First-principles data

Crystal & Space group & Case & Theory & Calculated band gap [eV] & experimental value \\
\hline
HfNbC2 & I41/amd & - & AM05 & 0.00 & - \\
rock-salt niobium monocarbide & - & - & vdW-DF-C09 & 0.00 & band gap 0 eV (a metal, no gap) \\
CdCl2-type cadmium bromide & R$\bar{3}$m, #166 & at 1 GPa & HSE06@PBE & 3.76 & CdBr2 (R-3m) at ambient pressure: band gap 4.47 eV \\
ilmenite-type magnesium metagermanate & - & - & HSE06@PBE & 5.72 & MgGeO3 (Pbca): optical gap 5.68 eV (polycrystal, 295 K, diffuse reflectance) \\
hexagonal Ni$_{3}$SnIn$_{2}$ & P$\bar{6}$m2, #187 & - & PBE & 0.00 & - \\
TiAl & P-6m2 & 3 + 3 superlattice & PBE & 0.00 & TiAl (phase not stated): band gap 0 eV (metallic, no gap) \\
zinc-blende beryllium telluride & - & -0.8% biaxial strain in the (001) plane & PBEsol & 1.70 & unstrained BeTe (F-43m): band gap 2.8 eV \\
cuprite (copper(I) oxide) & - & +1% biaxial strain in the (001) plane & HSEsol & 2.02 & unstrained Cu2O (cuprite, Pn-3m): band gap 2.17 eV \\